Calculated properties

compound & space group & system & theory & remark & result & measured \\
\hline
Sn$_{3}$HfS$_{8}$ & Cm & V$_\text{S}^{0}$ (site 8 of 8), 24-atom cell, from the pure elements & PBE+D3(BJ) & - & defect formation enthalpy ΔH$_{f}$ 1.77 eV & - \\
BaFe2P2O8 & P-1 & (100) surface, 8.1 Å film & CHGNet 0.3.0 (machine-learned potential) & doubtful & surface energy σ 0.29 J/m² & - \\
rock-salt KCl (0 0 1) & Fm$\bar{3}$m & 15.6 Å film & HSE06 & - & ionisation energy 7.21 eV & KCl (Fm-3m): ionisation energy = 8.72 eV (photoelectric threshold) \\
SnSi$_{3}$H & - & 2D sheet & PBEsol & - & cell length a 6.932 Å; b 8.082 Å; thickness d from the bottommost to the topmost atom 14.37 Å & - \\
CdZnSSe & R3m & neutral S vacancy, 28-atom cell, from the pure elements & PBEsol & - & defect formation enthalpy ΔH$_{f}$ 2.43 eV & - \\
CrB-type VB (0 0 1) & - & 8.9 Å film & PW91 & doubtful: it includes the strain energy of another functional's geometry & surface energy σ 3.82 J/m² & - \\
TaSi$_{3}$C$_{2}$Ge$_{2}$ & P3m1 & - & r²SCAN & doubtful: it includes the strain energy of another functional's geometry & enthalpy of formation 0.34 eV per atom & - \\
CdTe & - & (110)-oriented film, about 9 Å thick & r²SCAN & - & computed minimum direct energy gap 1.901 eV & - \\
NbTaNa$_{2}$O$_{6}$ & P4/m & - & r²SCAN & doubtful: it includes the strain energy of another functional's geometry & enthalpy of formation -2.81 eV per atom & - \\
MoSi2-type PdTi$_{2}$ (1 0 0) & - & 6.2 Å film & PET-OMat-S (machine-learned potential) & - & surface energy σ 1.91 J/m² & - \\
AlScO$_{3}$ & Cm & - & PBE & - & enthalpy of formation -3.16 eV per atom & - \\
Nb$_{3}$ZrC$_{2}$N$_{2}$ & P3m1 & - & PBEsol & - & bulk elastic modulus 304 GPa & - \\
Ga$_{3}$InTeSe$_{3}$ & P3m1 & Te$_\text{In}^{0}$, under -0.75% of biaxial strain in the (0001) plane (on the ordered crystal's own axes), 32-atom cell, from the pure elements & PBE+D3(BJ) & - & defect formation enthalpy ΔH$_{f}$ 2.15 eV & - \\
Mg$_{2}$Ag$_{4}$Ge$_{2}$Te$_{7}$S & P1 & - & PBEsol & - & energy relative to the composition-weighted average of Ag$_{2}$MgGeS$_{4}$ and Ag$_{2}$MgGeTe$_{4}$ in their Ama2 forms 9.774 meV per atom & - \\
LuGaO3 & C2/m & (001) surface, 17.9 Å film & PBEsol & - & conduction band minimum below the vacuum level 4.76 eV & - \\
Ge3N4 & P31c & - & HSEsol & - & computed widest DOS gap near the Fermi level E$_{F}$ 3.772 eV; computed electronic gap between occupied and empty levels 3.772 eV & - \\
GaLiS$_{2}$ & C2 & - & HSE06 & - & computed VBM–CBM gap 2.47 eV & GaLiS2 (orthorhombic Pna21): band gap = 4.15 eV (single crystal, optical absorption) \\
Li2NbBiO6 & R3 & - & PBE & - & hole eff. mass (directional harmonic avg.) 2.191 m_e; shear modulus (VRH average) 19.52 GPa; VRH Young's modulus 53.06 GPa; maximum zone-centre phonon frequency ω$_{max}$ of the modelled cell 701.0 cm⁻¹; ν (Hill average) 0.359; longitudinal wave velocity of the polycrystalline aggregate 4.003 km/s & - \\
ZnCd$_{3}$S$_{2}$Te$_{2}$ & Cmm2 & V$_\text{Cd}^{0}$ (site 1 of 2), 32-atom cell & PBE+D4 & - & computed widest DOS gap near the Fermi level E$_{F}$ 0.499 eV; computed electronic gap between occupied and empty levels 0.499 eV & - \\
HfOS (0 0 1) & P2$_{1}$3 & 11.3 Å film & PW91 & - & conduction band minimum below the vacuum level 2.97 eV & - \\
NbZr$_{3}$HfN$_{5}$ & Imm2 & - & r²SCAN & - & DOS within ~0.4 eV of E$_{F}$ 0.357 states/eV per atom & - \\
α-quartz SiO$_{2}$ (0001) & P3$_{2}$21 & 5.4 Å film & r²SCAN & - & conduction band minimum below the vacuum level 4.32 eV & SiO2 (phase not stated): electron affinity = 0.9 eV \\
Al$_{2}$GaN$_{3}$ (0 1 0) & Imm2 & 9.4 Å film & MACE-MPA-0+D3(BJ) (machine-learned potential) & - & surface energy σ 2.59 J/m² & - \\
MgZnO2 & P3m1 & - & r2SCAN+rVV10 & doubtful: it includes the strain energy of another functional's geometry & enthalpy of formation -2.32 eV per atom & - \\